{"formula": "orthorhombic Sr₂MoO₄", "sg": "Cmce", "xc": "r2SCAN+U", "net magnetization [μB/atom]": 0.00}
{"formula": "monoclinic LaBiRuO₅", "sg": "C2/m", "xc": "r2SCAN+rVV10", "net magnetization [μB/atom]": 0.00}
{"formula": "WSi2O7", "sg": "P42/mmc", "xc": "r2SCAN+rVV10", "net magnetization [μB/atom]": 0.00}
{"formula": "trigonal SrGaSn₅", "sg": "P3m1", "xc": "r²SCAN", "net magnetization [μB/atom]": 0.00}
{"formula": "triclinic AlVO₂(BO₃)", "sg": "P1̄", "xc": "r2SCAN+U", "remark": "the magnetic order is undecided", "net magnetization [μB/atom]": 0.12}
{"formula": "orthorhombic TiIn₂Ge", "sg": "Pmmn", "xc": "r²SCAN", "net magnetization [μB/atom]": 0.00}
{"formula": "monoclinic Mn₂Au₃Si", "sg": "P2₁/m", "xc": "r²SCAN", "remark": "the magnetic order is undecided", "net magnetization [μB/atom]": 0.22}
{"formula": "tetragonal Co₄Ni₄Zn", "sg": "I4/mmm", "xc": "r²SCAN", "net magnetization [μB/atom]": 1.09}
{"formula": "trigonal CaZn₂P₂", "sg": "P3̄m1", "xc": "LAK", "net magnetization [μB/atom]": 0.00}
{"formula": "triclinic Ag₂PtHfO₅", "sg": "P1̄", "xc": "r²SCAN", "net magnetization [μB/atom]": 0.00}
{"formula": "frankdicksonite (BaF₂)", "xc": "r²SCAN", "net magnetization [μB/atom]": 0.00}
{"formula": "tetragonal Cu₂IrMoRe₂S₈", "sg": "I4̄2m", "xc": "r²SCAN", "net magnetization [μB/atom]": 0.00}
{"formula": "triclinic Cu₃NiO₅", "sg": "P1̄", "xc": "HSE", "net magnetization [μB/atom]": 0.00}
{"formula": "RbNaCoMnSe3", "sg": "C2", "xc": "r²SCAN", "net magnetization [μB/atom]": 0.00}
{"formula": "tetragonal Fe₄Rh₃Ir₉", "sg": "P4/mmm", "xc": "r²SCAN", "net magnetization [μB/atom]": 0.00}
{"formula": "Y6ZnGe2S14", "sg": "P3", "xc": "HSE", "net magnetization [μB/atom]": 0.00}
{"formula": "monoclinic Ru₂AgP₃", "sg": "Pm", "xc": "r2SCAN+rVV10", "remark": "the magnetic order is undecided", "net magnetization [μB/atom]": 0.01}
{"formula": "monoclinic ZrTi₂C", "sg": "C2/m", "xc": "r²SCAN", "net magnetization [μB/atom]": 0.00}
{"formula": "orthorhombic Tm₂YbS₄", "sg": "Pnma", "xc": "r²SCAN", "remark": "4f moments left out; the magnetic order is undecided", "net magnetization [μB/atom]": 0.01}
{"formula": "orthorhombic MgV₃O₇", "sg": "Pnma", "xc": "r2SCAN+U", "remark": "the magnetic order is undecided", "net magnetization [μB/atom]": 0.00}
{"formula": "tetragonal Sr₂CrOsO₆", "sg": "P4/nnc", "xc": "r2SCAN+U", "net magnetization [μB/atom]": 0.00, "lab value": "Sr2CrOsO6 (R-3): saturation moment per atom 0.022 μB (polycrystal, 4.5 K, vibrating-sample magnetometry up to 35 T)"}
{"formula": "MgPtGa", "sg": "P63/mmc", "xc": "r²SCAN", "net magnetization [μB/atom]": 0.00}
{"formula": "trigonal SrIn₂RuO₆", "sg": "P3̄m1", "xc": "r²SCAN", "net magnetization [μB/atom]": 0.00}
{"formula": "monoclinic NiH₆C₄O₆", "sg": "P2₁/c", "xc": "r2SCAN+U+rVV10", "net magnetization [μB/atom]": 0.00}
{"formula": "Zr2VSi", "sg": "P4/nmm", "xc": "r²SCAN", "net magnetization [μB/atom]": 0.00}
{"formula": "rhombohedral Ni₃S₂", "sg": "R32", "xc": "r²SCAN", "net magnetization [μB/atom]": 0.00}
{"formula": "triclinic CoSi₂Bi", "sg": "P1̄", "xc": "r2SCAN+rVV10", "net magnetization [μB/atom]": 0.00}
{"formula": "triclinic Sr₂MoOS₃", "sg": "P1̄", "xc": "r²SCAN", "remark": "the magnetic order is undecided", "net magnetization [μB/atom]": 0.04}
{"formula": "monoclinic S", "sg": "C2", "xc": "rev-vdW-DF2", "net magnetization [μB/atom]": 0.00}
{"formula": "tetragonal Sr₂MoO₅", "sg": "P4mm", "xc": "r²SCAN", "net magnetization [μB/atom]": 0.00}
{"formula": "LiTi2VN4", "sg": "R-3m", "xc": "r²SCAN", "net magnetization [μB/atom]": 0.00}
{"formula": "monoclinic AgHf₂O₃(BO₃)", "sg": "P2₁/m", "xc": "r²SCAN", "net magnetization [μB/atom]": 0.00}